DFT results

We ran DFT-HSE06 on Ag substituting for Rh in Hf3RhCu2Al3 [P31m] (1 in 6) and found that its electronic density of states near the Fermi level (within about 0.4 eV) is 0.434 states/eV per atom.
We ran optB86b-vdW on a (10-10) slab of Cu2V [#191] (14.3 Å film) (remark: doubtful: it includes the strain energy of another functional's geometry) and found that its γ_surf is 2.58 J/m^2.
We ran r²SCAN+SOC on a (1 0 0) slab of As2Rh2Y [#129] (4.2 Å film) (remark: doubtful: it includes the strain energy of another functional's geometry) and found that its γ_surf is 1.06 J/m^2.
When BaCoMnP2 [#119] is calculated with r²SCAN+rVV10, the volume is 17.7 Å³/atom.
When a (1 1 1) slab of Cu2P [#225] (9.4 Å film) is calculated with BLYP, the electronic density of states near the Fermi level (within about 0.2 eV) is 0.541 states/eV per atom.
We ran DFT-r2SCAN on Ga3Mg2Pd [#194] and found that its electronic density of states near the Fermi level (within about 0.4 eV) is 0.244 states/eV per atom.
We ran SevenNet-0 (machine-learned potential) on As5In7Sb3Ti [#8] (middle pair) (remark: doubtful: the cells may differ in a second way, such as a distortion that only some of them made, so their differences needn't come from the stated change) and found that its binding energy Eb of the defect pair (negative for attraction) is 0.531 eV.
We ran DFT (LDA) on Ge8Se2TeS5 [Cm] (remark: doubtful: it includes the strain energy of another functional's geometry) and found that its E_f is -0.30 eV per atom.
When Mn6Co6WGe5 [P-62m] (middle pair) is calculated with BEEF-vdW (remark: doubtful: it includes the strain energy of another functional's geometry), the binding energy Eb of the defect pair (negative for attraction) is -0.032 eV.
We ran DFT-HSE06 on the (001) surface of Ag8Cu [P-1] (12.2 Å film) and found that its electronic density of states near the Fermi level (within about 0.2 eV) is 0.225 states/eV per atom.
When Mo3NbW [#107] is calculated with PET-OMat-S (machine-learned potential), the lowest zone-center optical phonon frequency (negative if imaginary) is 110.3 cm^-1.
When Si substituting for C in Mo2GaC MAX phase [P63/mmc] (1 in 8) is calculated with DFT-PBEsol, the substitutional energy is 2.16 eV.
When a neutral Ba vacancy (VBa) (18-fold site) in Au9Ba3Sn2 [#12] (28-atom cell, from the pure elements) is calculated with r²SCAN+SOC (remark: doubtful: it includes the strain energy of another functional's geometry), the E_f is 3.93 eV.
When Mn substituting for Cu in TaCuAl6 [P4/mmm] (1 in 4) is calculated with DFT-HSE06, the electronic density of states near the Fermi level (within about 0.4 eV) is 0.363 states/eV per atom.
We ran DFT-HSE06 on HgSeTeZn [#156] and found that its calculated lowest direct bandgap is 0.172 eV.
When Ag3Sc3Se4Te2 [#12] is calculated with DFT-HSE06 (remark: doubtful: it includes the strain energy of another functional's geometry), the alloy formation enthalpy from the P-3m1 parent compounds ScAgTe2 and ScAgSe2 is 6.285 meV per atom.
When the (110) surface of ZnPo [F-43m] (11.1 Å film) is calculated with DFT-HSE06, the E_vac − E_VBM is 5.15 eV.
When Fe replacing vanadium (Fe(V)) in S4VW [#187] (1 in 4) is calculated with rev-vdW-DF2, the electronic density of states near the Fermi level (within about 0.4 eV) is 0.188 states/eV per atom, the M_tot per cell is 0.003 μ_B and the largest local magnetic moment (spin contribution) is 0.001 μ_B.
When a neutral Si vacancy (VSi) in potassium hexahydridosilicate [#225] (36-atom cell, from the pure elements) is calculated with DFT-PBEsol, the E_f is 1.74 eV.
When V substituting for Hf in Hf2Zr3TiN6 [C2/m] (1 in 6) is calculated with DFT-r2SCAN, the electronic density of states near the Fermi level (within about 0.4 eV) is 0.350 states/eV per atom, the spin polarisation in the vicinity of the Fermi level is -3.79 % and the largest local magnetic moment (spin contribution) is 1.800 μ_B.
We ran DFT-HSE06 on Cd2Hg2MgSe10Zn5 [#6] (remark: doubtful) and found that its extinction coefficient k at 589 nm is 0.279.
We ran WC on F replacing O (FO) (site 1 of 3) in lanthanum disilicate [#12] (1 in 21) (remark: doubtful: the run may have ended in a false, metastable or unconverged electronic or spin state) and found that its M_tot per cell is 0.000 μ_B and its largest local magnetic moment (spin contribution) is 0.000 μ_B.
We ran PET-OMAD-S+D3(BJ) (machine-learned potential) on Cs4TeSe5 [Cm] and found that its shear modulus (VRH average) is 12.11 GPa, its E_Hill is 30.14 GPa, its highest phonon frequency at q = 0 for the cell used in the calculation is 218.4 cm^-1, its alloy formation enthalpy from the Cmc21 parent compounds Cs2Te3 and Cs2Se3 is -26.28 meV per atom, its polycrystalline Poisson's ratio ν (Hill average) is 0.245 and its aggregate compressional wave velocity VP is 2.600 km/s.
We ran r²SCAN+D3(BJ) on As replacing S (AsS) (next to 3 Zr) in S2Se2SnZr [#156] (1 in 8) and found that its substitutional energy is 2.76 eV.
When a neutral Bi-on-Cu antisite defect (BiCu) (4-fold site) in BiCu7O12 [#204] (40-atom cell) is calculated with DFT-r2SCAN, the average outward displacement of the defect's nearest neighbors is 0.171 angstrom and the maximum atomic displacement in the host lattice is 0.172 angstrom.
We ran DFT-HSE06 on the (010) surface of LaTaN2O [Pbcm] (5.6 Å film) and found that its calculated lowest direct bandgap is 3.347 eV. When bulk LaTaN2O (alloy, Imma) is measured, the band gap is 2.0 eV (optical measurement).
When Ni substituting for Ru in MgSc3Ru2 [P4/mmm] (1 in 8) is calculated with r²SCAN+rVV10, the electronic density of states near the Fermi level (within about 0.4 eV) is 0.516 states/eV per atom.
When HfSnTaW [#6] is calculated with DFT-r2SCAN, the electronic density of states near the Fermi level (within about 0.4 eV) is 0.546 states/eV per atom.
When F substituting for O (4-fold site) in Ba3Fe2O5Br2 [I213] (1 in 10) is calculated with r²SCAN+rVV10 (remark: not the ground state), the calculated largest spacing between adjacent energy levels near the Fermi level is 1.189 eV.
We ran PBEsol+U on a neutral Zn-on-Bi antisite defect (ZnBi) (site 1 of 2) in Bi2MnO6Zn [#146] (30-atom cell) and found that its M_tot per cell is 8 μ_B and its largest local magnetic moment (spin contribution) is 3.079 μ_B.
When Al replacing Sn (AlSn) in GaSn3Zr5 [#193] (1 in 12) is calculated with OFR2, the electronic density of states near the Fermi level (within about 0.4 eV) is 0.659 states/eV per atom.
When S2Sc6SeTe3 [#12] is calculated with DFT-PBEsol, the volume is 20.9 Å³/atom.